Q: What does MACE-MPA-0 (machine-learned potential) give for KFe2Sb2 in I4/mmm (remark: without LO-TO splitting)?
A: The highest phonon wavenumber at q = 0 (without LO–TO splitting) is 191 cm-1.

Q: What does PBE give for TiSi in Cmmm (-2% uniaxial strain along [100]) (remark: without LO-TO splitting)?
A: The highest phonon wavenumber at q = 0 (without LO–TO splitting) is 352 cm-1.

Q: What does MACE-MPA-0 (machine-learned potential) give for TiNiAl2 in Fm-3m (remark: without LO-TO splitting)?
A: The highest phonon wavenumber at q = 0 (without LO–TO splitting) is 333 cm-1.

In experiments on GaAs (P63mc), the highest zone-centre phonon is 267 cm⁻¹ (nanostructure, Raman scattering at room temperature).
Task: estimate the bond-order (force field) result for wurtzite gallium(III) arsenide (-0.75% uniaxial strain along [11-20]) (remark: without LO-TO splitting).
Answer: highest phonon wavenumber at q = 0 (without LO–TO splitting) 311 cm-1

Q: What does PBEsol give for CuPt-ordered InGaSb2 (+1.5% biaxial strain in the (0001) plane) (remark: without LO-TO splitting)?
A: The highest phonon wavenumber at q = 0 (without LO–TO splitting) is 200 cm-1.

Task: estimate the RPBE result for Zn2SeTe in R3m (-2% uniaxial strain along [0001]) (remark: without LO-TO splitting).
Answer: highest phonon wavenumber at q = 0 (without LO–TO splitting) 206 cm-1

Task: estimate the PBEsol result for Pt3Li in Pm-3m (remark: without LO-TO splitting).
Answer: highest phonon wavenumber at q = 0 (without LO–TO splitting) 385 cm-1

Q: What does PET-OMat-S (machine-learned potential) give for NaAlSi in P4/nmm (-1% biaxial strain in the (110) plane) (remark: without LO-TO splitting)?
A: The highest phonon wavenumber at q = 0 (without LO–TO splitting) is 378 cm-1.

Q: What does PET-OMat-S (machine-learned potential) give for CeY in R-3m (remark: without LO-TO splitting)?
A: The highest phonon wavenumber at q = 0 (without LO–TO splitting) is 101 cm-1.

Task: estimate the PET-MAD-S 1.6 (machine-learned potential) result for Zn4Sb2S in P4/mmm (remark: without LO-TO splitting).
Answer: highest phonon wavenumber at q = 0 (without LO–TO splitting) 233 cm-1

Measurements on LiCl (Fm-3m) find a highest zone-centre phonon of 201 cm⁻¹ (film, far-infrared transmission).
Task: estimate the PBEsol result for rock-salt lithium chloride (+1.5% biaxial strain in the (110) plane) (remark: without LO-TO splitting).
Answer: highest phonon wavenumber at q = 0 (without LO–TO splitting) 203 cm-1

Task: estimate the PBE result for TaNb3As2P2 in Cm (-2.4% uniaxial strain along [010], other dimensions held) (remark: without LO-TO splitting).
Answer: highest phonon wavenumber at q = 0 (without LO–TO splitting) 395 cm-1

Task: estimate the Stillinger-Weber (force field) result for CdHgS2 in P-4m2 (-0.75% biaxial strain in the (001) plane) (remark: without LO-TO splitting).
Answer: highest phonon wavenumber at q = 0 (without LO–TO splitting) 369 cm-1

Q: What does SevenNet-0 (machine-learned potential) give for Mn2SnTiO6 in R3 (remark: without LO-TO splitting)?
A: The highest phonon wavenumber at q = 0 (without LO–TO splitting) is 596 cm-1.

Task: estimate the PET-MAD-S 1.6 (machine-learned potential) result for CdZnO2 in P-4m2 (remark: without LO-TO splitting).
Answer: highest phonon wavenumber at q = 0 (without LO–TO splitting) 503 cm-1

In the lab, HfS2 (P-3m1) shows a highest zone-centre phonon of 340.2 cm⁻¹ (1T, 300 K, Raman scattering).
Q: What does rev-vdW-DF2 give for CdI2-type hafnium disulphide (remark: without LO-TO splitting)?
A: The highest phonon wavenumber at q = 0 (without LO–TO splitting) is 329 cm-1.

Task: estimate the SevenNet-0 (machine-learned potential) result for RhNi3Al4 in P4/mmm (remark: without LO-TO splitting).
Answer: highest phonon wavenumber at q = 0 (without LO–TO splitting) 335 cm-1

Task: estimate the PET-OMat-S (machine-learned potential) result for HfMn6Sn4Ge2 in P6/mmm (remark: without LO-TO splitting).
Answer: highest phonon wavenumber at q = 0 (without LO–TO splitting) 297 cm-1

Q: What does PBE give for copper(I) hydride (CuH) in P63mc (-2% biaxial strain in the (10-10) plane) (remark: without LO-TO splitting)?
A: The highest phonon wavenumber at q = 0 (without LO–TO splitting) is 1180 cm-1.

Q: What does PBEsol give for RuPdZnPb in P4mm (+1.6% biaxial strain in the (001) plane) (remark: without LO-TO splitting)?
A: The highest phonon wavenumber at q = 0 (without LO–TO splitting) is 182 cm-1.

In the lab, AsI3 (R-3) shows a highest zone-centre phonon of 216 cm⁻¹ (solid-state vibrational spectra).
Task: estimate the PET-OMat-S+D3(BJ) (machine-learned potential) result for arsenic(III) iodide (AsI3) in P63 (remark: without LO-TO splitting).
Answer: highest phonon wavenumber at q = 0 (without LO–TO splitting) 195 cm-1

Task: estimate the PBEsol result for InAl2GaO6 in R3 (remark: without LO-TO splitting).
Answer: highest phonon wavenumber at q = 0 (without LO–TO splitting) 678 cm-1

Q: What does SevenNet-0+D3(BJ) (machine-learned potential) give for In4AlP5 in R3m (remark: without LO-TO splitting)?
A: The highest phonon wavenumber at q = 0 (without LO–TO splitting) is 409 cm-1.

Q: What does PBE give for Mg3ZnS4 in Pm-3m (remark: without LO-TO splitting)?
A: The highest phonon wavenumber at q = 0 (without LO–TO splitting) is 299 cm-1.